Calculated properties

* Sr2Mn2O5 [Pbam], under biaxial strain of +1.5% in the (010) plane: PBEsol+U (remark: not the ground state) largest spin moment on one atom 3.822 μB [lab value: Sr2Mn2O5 (Pbam): ordered moment 3.44 μB (for Mn, at 20 K, by neutron diffraction, on a powder)]
* MnBi2O4 [P4/ncc]: PBE+U largest spin moment on one atom 4.500 μB
* EuAu3Si [P4/nmm]: PBE+U largest spin moment on one atom 6.730 μB
* Ca2YFe3O8 [P4/mmm]: DFT-r2SCAN largest spin moment on one atom 3.930 μB
* BaLaCo2O6 [P4/mmm], under biaxial strain of -1% in the (001) plane: DFT-PBEsol (remark: doubtful) largest spin moment on one atom 1.700 μB
* NaVP2S7 [C2]: DFT-HSE06 largest spin moment on one atom 1.894 μB
* CoTi [Pm-3m], using the CoAl cell parameters: WC (remark: doubtful) largest spin moment on one atom 0.000 μB
* Cu3Fe3MoO8 [R-3m]: PBE+U largest spin moment on one atom 3.730 μB
* K2NiO2 [I4/mmm], under biaxial strain of -3% in the (001) plane: PBE+U largest spin moment on one atom 1.593 μB, energy relative to the unstrained cell 6.661 meV/atom, mean in-plane stress, positive in tension -1.813 GPa
* Sr3YNiO6 [R-3c]: PBE+U largest spin moment on one atom 1.500 μB
* MnTiCl6, sheet, both in-plane lattice constants changed by -1.2%: DFT-PBE largest spin moment on one atom 4.323 μB
* LiMnVO5 [Pmn2_1]: DFT-r2SCAN largest spin moment on one atom 2.740 μB